Simulation summary

At the r²SCAN-L level, the Mg-Y-Zn compound Mg3YZn3 (space group P6_3/m, hexagonal) shows a mean density of states in a window of roughly ±0.4 eV centred on E_F of 0.397 states/eV per atom. According to optB88-vdW, the zirconium vanadium bismuth carbide Zr6V5BiC2 (space group R3m, rhombohedral) (middle pair) (remark: doubtful: the cells may differ in a second way, such as a distortion that only some of them made, so their differences needn't come from the stated change) has a mean density of states in a window of roughly ±0.4 eV centred on E_F of 1.112 states/eV per atom. At the LDA level, the titanium molybdenum nitride TiMo5N6 (space group I4/mmm, tetragonal) shows a mean density of states in a window of roughly ±0.4 eV centred on E_F of 0.348 states/eV per atom. According to LDA, the Mg-Pt-Ni-Pd compound MgPt4Ni2Pd2 (space group Imm2, orthorhombic) has a mean density of states in a window of roughly ±0.4 eV centred on E_F of 1.333 states/eV per atom, a spin polarization near E_F of -2.10 % and a maximum site-projected spin moment of 0.049 Bohr magnetons. At the MS0 level, La2Pd4AgSi3 (space group P-4m2) shows a mean density of states in a window of roughly ±0.4 eV centred on E_F of 0.542 states/eV per atom. At the r²SCAN+SOC level, a neutral vacancy on the Pd sublattice (V(Pd)) (next to 12 Pd) in Ta-Pd compound TaPd7 (space group C2/m, monoclinic) (32-atom cell) shows a mean density of states in a window of roughly ±0.4 eV centred on E_F of 0.576 states/eV per atom. At the HISS level, NiAs-type titanium monosulphide shows a mean density of states in a window of roughly ±0.4 eV centred on E_F of 0.398 states/eV per atom. At the r²SCAN+SOC level, the neutral N interstitial (N(i)) in lanthanum scandium germanide La3Sc2Ge3 (space group P6_3/mcm, hexagonal) (32-atom cell) shows a mean density of states in a window of roughly ±0.4 eV centred on E_F of 0.858 states/eV per atom. At the PBEsol level, the Ta-Co-Al-Ga compound Ta2Co12AlGa (space group I4/mmm, tetragonal) shows a mean density of states in a window of roughly ±0.4 eV centred on E_F of 1.298 states/eV per atom, a maximum site-projected spin moment of 1.378 Bohr magnetons, a magnetocrystalline anisotropy energy E_MCA (positive favors an easy axis) of 0.004 meV atom⁻¹, a magnetocrystalline anisotropy energy density (positive for an easy axis) of 0.052 MJ/m³, a m_L (most magnetic element) of 0.056 Bohr magnetons and a TaCo6Ga–TaCo6Al mixing energy (P4/mmm endmembers as reference) of 0.410 meV atom⁻¹. At the r²SCAN level, copper monoxide (space group P4_2/mmc, tetragonal) shows a mean density of states in a window of roughly ±0.4 eV centred on E_F of 0.569 states/eV per atom, a G_VRH of 24.06 GPa, a Hill-averaged Young's modulus of 68.86 GPa, an elastic modulus C11 of 227.9 GPa, an elastic modulus C12 of 88.47 GPa and an elastic modulus C13 of 139.2 GPa. As measured, CuO (C2/c) has a shear modulus of 47 GPa (polycrystal, measured elastic data extrapolated to full density) and a Young's modulus of 125 GPa (polycrystal, measured elastic data extrapolated to full density). At the HSE06 level, Cr replacing vanadium (Cr(V)) in tantalum vanadium germanide TaVGe (space group P-62m, hexagonal) (1 in 9) shows a mean density of states in a window of roughly ±0.4 eV centred on E_F of 0.200 states/eV per atom, a spin polarization near E_F of 0.50 %, a cell spin magnetic moment of 13.28 Bohr magnetons and a maximum site-projected spin moment of 3.191 Bohr magnetons. At the r²SCAN+SOC level, Cd replacing Ga (Cd(Ga)) (site 2 of 3) in Ca-Ir-Zn-Ga compound Ca2Ir3ZnGa4 (space group P-4m2, tetragonal) (1 in 16) shows a mean density of states in a window of roughly ±0.4 eV centred on E_F of 0.438 states/eV per atom. At the HSE06 level, Cu replacing Pd (Cu(Pd)) in Ti-Pd-Au compound Ti6PdAu (space group Pm-3, cubic) (1 in 4) shows a mean density of states in a window of roughly ±0.4 eV centred on E_F of 0.759 states/eV per atom. According to optB88-vdW, Sr replacing Sc (Sr(Sc)) in AlB2-type scandium diboride (space group P6/mmm, hexagonal) (25% Sr) has a mean density of states in a window of roughly ±0.4 eV centred on E_F of 0.351 states/eV per atom. According to r²SCAN, a neutral B interstitial in Sr2AuIn7 (space group P4mm) (30-atom cell) has a mean density of states in a window of roughly ±0.4 eV centred on E_F of 0.288 states/eV per atom. At the PBEsol level, CaSc2In9 (space group P4/mmm) shows a mean density of states in a window of roughly ±0.4 eV centred on E_F of 0.468 states/eV per atom. At the PBEsol level, Ru on a lattice site (Ru(Fe)) in hcp elemental iron (1 in 36) (remark: doubtful) shows a mean density of states in a window of roughly ±0.4 eV centred on E_F of 1.232 states/eV per atom. According to r²SCAN, the magnesium nickel oxide MgNi2O4 (space group Cmcm, orthorhombic) has a mean density of states in a window of roughly ±0.4 eV centred on E_F of 0.217 states/eV per atom, a spin polarization near E_F of 98.04 % and a maximum site-projected spin moment of 0.947 Bohr magnetons. According to PBEsol, Ru substituting for Co in PuCo2 (space group Fd-3m) (25% Ru) (remark: doubtful) has a mean density of states in a window of roughly ±0.4 eV centred on E_F of 2.232 states/eV per atom, a spin polarization near E_F of 68.66 %, a cell spin magnetic moment of 6.786 Bohr magnetons and a maximum site-projected spin moment of 4.498 Bohr magnetons. At the LDA level, Mo substituting for Ru in B2 VRu (space group Pm-3m) (1 in 16) shows a mean density of states in a window of roughly ±0.4 eV centred on E_F of 1.415 states/eV per atom. According to r²SCAN, the strontium yttrium oxide SrYO4 (space group C2/m, monoclinic) has a mean density of states in a window of roughly ±0.4 eV centred on E_F of 0.747 states/eV per atom and a Γ-point frequency of the computational cell's topmost phonon branch of 1034 cm⁻¹. According to MS-PBEl, the titanium rhodium aluminum carbide Ti7RhAl4C4 (space group C2/m, monoclinic) (close pair) has a mean density of states in a window of roughly ±0.4 eV centred on E_F of 0.400 states/eV per atom. At the HSE06 level, Sn3SiGe4 (space group Amm2, orthorhombic) shows a mean density of states in a window of roughly ±0.4 eV centred on E_F of 0.044 states/eV per atom. According to rev-vdW-DF2, the tin platinum telluride SnPtTe4 (space group P-1, triclinic) has a mean density of states in a window of roughly ±0.4 eV centred on E_F of 0.337 states/eV per atom. At the r²SCAN+rVV10 level, Fe replacing Cu (Fe(Cu)) in orthorhombic lanthanum copper oxide (1 in 4) shows a mean density of states in a window of roughly ±0.4 eV centred on E_F of 0.108 states/eV per atom, a spin polarization near E_F of -19.14 %, a cell spin magnetic moment of 3.586 Bohr magnetons and a maximum site-projected spin moment of 3.406 Bohr magnetons. According to HSE06, Cd replacing Al (Cd(Al)) in Ti-Zn-Al compound Ti5ZnAl2 (space group C2/m, monoclinic) (1 in 8) has a mean density of states in a window of roughly ±0.4 eV centred on E_F of 0.686 states/eV per atom. At the r²SCAN+SOC level, a neutral vacancy on the Ge sublattice (V(Ge)) (site 1 of 2) in Ge2Si3C3 (space group Pm, monoclinic) (32-atom cell) shows a mean density of states in a window of roughly ±0.4 eV centred on E_F of 0.133 states/eV per atom. At the PBEsol level, the Ti-Ru-Ir-Co compound TiRu2IrCo4 (space group C2/m, monoclinic) shows a mean density of states in a window of roughly ±0.4 eV centred on E_F of 1.272 states/eV per atom. At the LDA level, Sb replacing Ge (Sb(Ge)) (5-fold site) in lanthanum nickel germanide LaNiGe3 (space group I4mm, tetragonal) (1 in 15) shows a mean density of states in a window of roughly ±0.4 eV centred on E_F of 0.314 states/eV per atom. According to HSE06, Si substituting for Ga in LaRhPdGa2 (space group I-4m2) (1 in 10) has a mean density of states in a window of roughly ±0.4 eV centred on E_F of 0.458 states/eV per atom. At the r²SCAN+D3(BJ)-ATM level, Ba6NO3F2 (space group C2/m, monoclinic) shows a mean density of states in a window of roughly ±0.4 eV centred on E_F of 0.192 states/eV per atom. At the PBEsol level, neutral interstitial Cs (Cs(i)) in cesium sodium vanadium iodide Cs2NaVI6 (space group P-3m1, trigonal) (30-atom cell) shows a mean density of states in a window of roughly ±0.4 eV centred on E_F of 0.381 states/eV per atom, a spin polarization near E_F of 99.91 %, a cell spin magnetic moment of 7 Bohr magnetons and a maximum site-projected spin moment of 2.226 Bohr magnetons.